Calculations on rhombohedral ordered Hf0.25Zr0.75Se2 [#166] with WC yield a N(E) within ~0.4 eV of E_F of 0.403 states/eV per atom.

With r2SCAN, we obtain for monoclinic Sr4Mg3MnF16 [#8] a magnetic moment of 0.21 Bohr magnetons per atom.

Calculations on rutile TiO2 with r2SCAN yield a volume of 10.4 A^3/atom. When it is measured, the volume is 10.41 Å³/atom (diffraction).

Calculations on CdZnTe2 [Cm] with r2SCAN yield a shortest center-to-vertex distance in the Cd coordination polyhedron of 2.805 Å and a longest center-to-vertex distance in the Cd coordination polyhedron of 2.841 Å.